Computed values

| crystal | space group | system | measured | theory | remark | maximum zone-center phonon frequency (no LO-TO splitting) [cm-1] |
|---|---|---|---|---|---|---|
| MgYZn2Ga | I-4m2, #119 | - | - | MACE-MPA-0 (machine-learned potential) | without LO-TO splitting | 255 |
| HfAg2 | P6/mmm, #191 | - | - | HISS | without LO-TO splitting | 183 |
| tetradymite Bi2Te2S | - | shear strain of +1.12% between the [1-100] and [0001] directions | - | r2SCAN+rVV10 | doubtful: the cell may not be fully relaxed; without LO-TO splitting | 203 |
| ilmenite-type magnesium metagermanate | - | uniaxial strain ε = -0.5% along [0001] | unstrained MgGeO3 (R-3): highest zone-centre phonon 722 cm⁻¹ (powder, Raman and infrared spectroscopy) | DFT (PBEsol) | without LO-TO splitting | 690 |
| Al6P2AsSb3 | P3m1, #156 | - | - | PET-OMat-S (machine-learned potential) | without LO-TO splitting | 418 |
| Mg2AlNbO6 | R3, #146 | - | - | r2SCAN meta-GGA | without LO-TO splitting | 802 |
| wurtzite BeO | P63mc | +1.8% shear strain between [0001] and [1-100] | unstrained BeO (bromellite, P63mc): highest zone-centre phonon 1097 cm⁻¹ (Raman) | r2SCAN meta-GGA | without LO-TO splitting | 891 |
| yttrium diboride (YB2) | I4/mmm, #139 | constrained to the YC2 lattice | - | PET-OMAD-S (machine-learned potential) | without LO-TO splitting | 1212 |
| AgNaSn2Br6 | R3 | - | - | r2SCAN meta-GGA | without LO-TO splitting | 178 |
| Sc5Ni3 | P4/mmm | - | - | DFT (PBEsol) | without LO-TO splitting | 259 |
| L21 YPd2Sn | - | under 7.5 GPa pressure | - | AM05 | without LO-TO splitting | 193 |
| In4BAs2PSb2 | Cm | -2.4% biaxial strain in the (001) plane | - | MACE-MPA-0 (machine-learned potential) | without LO-TO splitting | 453 |
| NiAs-type BaO | P63/mmc | - | BaO (Fm-3m): highest zone-centre phonon 146 cm⁻¹ (infrared TO mode) | r2SCAN meta-GGA | without LO-TO splitting | 432 |
| Ba4PI4Br | C2/m, #12 | -0.8% (100) biaxial strain | - | r2SCAN meta-GGA | without LO-TO splitting | 198 |
| germanium ditelluride (GeTe2) | Fdd2, #43 | +3% (001) biaxial strain | - | DFT (PBEsol) | without LO-TO splitting | 245 |
| InGa5Te3Se3 | Cm, #8 | uniaxial strain ε = +1% along [010] | - | rVV10 | without LO-TO splitting | 267 |
| MgInGa4S8 | F-43m, #216 | - | - | DFT (PBEsol) | without LO-TO splitting | 373 |
| Si3Ge2Sn | I-4m2 | - | - | PET-OMat-S (machine-learned potential) | without LO-TO splitting | 444 |
| AgCuHgSiSe4 | I-4, #82 | - | - | r2SCAN meta-GGA | without LO-TO splitting | 397 |
| MoPd2Au2 | P-3m1, #164 | - | - | SevenNet-l3i5 (machine-learned potential) | without LO-TO splitting | 207 |
| L12 TaRh3 | Pm-3m, #221 | - | - | r2SCAN meta-GGA | without LO-TO splitting | 228 |
| In6NP4As | P3m1 | - | - | r2SCAN meta-GGA | without LO-TO splitting | 502 |
| BaCa3S4 | Cmmm, #65 | shear strain of +3% between the [001] and [100] directions | - | r2SCAN meta-GGA | without LO-TO splitting | 282 |
| cubic cadmium peroxide | Pa-3, #205 | - | - | r2SCAN meta-GGA | without LO-TO splitting | 873 |